Computed values

PBE0@PBE run on MgZnTe2 (space group P63mc) finished: calculated min. direct gap = 2.961 eV
PBE run on 2H-SiC (space group P63mc, #186), at 1.5 GPa finished: calculated min. direct gap = 3.956 eV [experiment: SiC (3C, F-43m) at ambient pressure: smallest direct gap = 6.0 eV (298 K)]
GW (G0W0@PBE) run on KSnAs (space group P63mc) finished: calculated min. direct gap = 0.811 eV
HSE06@PBE run on rutile SnO2 (space group P42/mnm) finished: calculated min. direct gap = 2.726 eV [experiment: band gap = 3.62 eV (rutile, 298 K)]
HSE06@PBE run on MgGeO2 (space group R-3m, #166) finished: calculated min. direct gap = 2.544 eV
TPSS run on beryllium aluminum carbide BeAl2C2 (space group P-3m1, #164) finished: calculated min. direct gap = 2.984 eV
PBEsol run on GaAl2P3 (space group I-4m2) finished: calculated min. direct gap = 1.730 eV
HSE06 run on scandium indium yttrium nitride Sc2InYN4 (space group Cmmm, #65) finished: calculated min. direct gap = 1.837 eV
GW (G0W0@PBE) run on half-Heusler TiNiGe (space group F-43m, #216) finished: calculated min. direct gap = 2.028 eV
GW (G0W0@PBE) run on zinc-blende AlP (space group F-43m, #216), +1% biaxial strain in the (001) plane, other dimensions held finished: calculated min. direct gap = 3.955 eV [experiment: unstrained AlP (F-43m): smallest direct gap = 3.6 eV (298 K, at zone centre)]
PBEsol run on rock-salt RbI, at 2 GPa finished: calculated min. direct gap = 4.063 eV [experiment: RbI (rocksalt, Fm-3m) at ambient pressure: band gap = 6.1 eV]
r2SCAN+rVV10 run on Mg2Si (space group Fm-3m), -3% uniaxial strain along [001] finished: calculated min. direct gap = 2.409 eV [experiment: unstrained Mg2Si (Fm-3m): smallest direct gap = 2.17 eV (roughly, at 77 K, by reflectivity)]
PBE0@PBE run on MgSiSe3 (space group R-3) finished: calculated min. direct gap = 2.434 eV
r2SCAN0 run on lead titanium oxide PbTiO3 (space group P4mm, #99), +2% biaxial strain in the (001) plane finished: calculated min. direct gap = 4.085 eV
GW (G0W0@PBE) run on B3N2As (space group I-4m2, #119), +1.6% biaxial strain in the (001) plane finished: calculated min. direct gap = 2.014 eV
PBE0 run on gallium aluminum arsenide Ga2AlAs3 (space group I-4m2, #119), on the lattice of In2AlAs3 finished: calculated min. direct gap = 1.127 eV